compound & space group & case & lab value & method & calculated min. direct gap [eV] \\
\hline
ordered WSe$_{1.5}$S$_{0.5}$ & - & ultrathin sheet, uniaxial strain ε$_{xx}$ = +1%, x ∥ shortest lattice vector & - & GFN1-xTB (tight binding) & 2.013 \\
NiPS$_{3}$ & C2/m, monoclinic & - & optical gap 1.6 eV (monoclinic) & r²SCAN+rVV10 & 1.704 \\
CsI & Fm$\bar{3}$m, cubic & +3% (111) biaxial strain, out-of-plane dimension fixed & unstrained CsI (Pm-3m): band gap 6.2 eV & GW (G0W0@PBE) & 5.877 \\
w-BN & P63mc & +2% uniaxial strain along [11-20] & BN (hexagonal (h-BN), P63/mmc): smallest direct gap 6.45 eV (film, doped, 300 K, photocurrent excitation spectroscopy) & GW (G0W0@PBE) & 9.977 \\
OsNa$_{2}$O$_{4}$ & P$\bar{6}$2m, hexagonal & (0001) in-plane biaxial strain of -1.2% & - & PBE & 0.325 \\
Sn$_{2}$CO$_{2}$ & - & ultrathin sheet, +6% equibiaxial in-plane strain & - & HSE06@PBE & 1.982 \\
BiLiF$_{6}$ & R$\bar{3}$, rhombohedral & - & - & PBEsol & 2.883 \\
AuNaF$_{4}$ & I4/mcm, tetragonal & (110) in-plane biaxial strain of -1% & - & PBE0@PBE & 4.866 \\